Within AM05, tetragonal MoWN2 (space group P4/mmm) is found to have a volume of 9.9 Å³ per atom. tetragonal KAgIn2Se4 (space group I-4) (at 4 GPa) was studied in SevenNet-l3i5 (machine-learned potential), where its volume equals 26.3 Å³ per atom. Within GGA-PBE, ZrTiN2O (space group Cm) (at 20 GPa) is found to have an electron effective mass m* of 1.09 mₑ. Within GGA-PBE, trigonal IrCo2 (space group P3m1) (under biaxial strain of -1% in the (0001) plane) is found to have a density of electronic states g(E) within roughly 0.4 eV on either side of the Fermi level of 1.145 states/eV per atom, a max. atomic spin moment ms of 1.704 μB, an E(ε) − E(0) of 4.378 meV/atom and an average in-plane normal stress (+ tensile, − compressive) of -5.779 GPa. Within PBE+U, monoclinic BaPr2Mn3O9 (space group C2/m) is found to have a volume of 12.3 Å³ per atom. hexagonal CrFeB4 (space group P-6m2) (uniaxially strained by +2% along [1-100]) was studied in GGA-PBEsol, where its density of electronic states g(E) within roughly 0.2 eV on either side of the Fermi level equals 0.476 states/eV per atom, its E(ε) − E(0) equals 2.969 meV/atom and its uniaxial stress (tension positive) equals 6.286 GPa. CdMnSSe (space group Cm) (+1.2% shear strain between [010] and [001]) was studied in GGA-PBEsol, where its max. atomic spin moment ms equals 4.100 μB, its E(ε) − E(0) equals 0.137 meV/atom and its shear stress σs equals 0.150 GPa. orthorhombic Zr2Sn3O10 (space group Cmmm) was studied in rigid-ion Morse (force field), where its bulk modulus B0 equals 231 GPa. cubic In2O (space group Pn-3m) was studied in DFT-LDA, where its ρ_calc equals 6.638 g/cc, its average distance from each atom to its closest neighbor equals 2.153 Å, its a-axis lattice constant equals 4.972 Å and its mean distance between the indium site and the 2 closest atoms equals 2.153 Å. In experiments on In2O (phase not stated), the density is 6.99 g/cm³. Within r²SCAN, rock-salt SrTe (space group Fm-3m) is found to have a bulk modulus B0 of 35 GPa. In experiments on it, the bulk modulus is 40 GPa (powder, high-pressure X-ray diffraction). cubic WCu (space group Pm-3m) was studied in GGA-PBE, where its density of electronic states g(E) within roughly 0.2 eV on either side of the Fermi level equals 1.064 states/eV per atom and its mean Fermi velocity ⟨vF⟩ equals 4.014 10⁵ m/s. Within rigid-ion Morse (force field), tetragonal Ba2TiZrO6 (space group P4/mmm) (uniaxially strained by +2% along [100]) is found to have an E(ε) − E(0) of 4.305 meV/atom and a uniaxial stress (tension positive) of 4.971 GPa.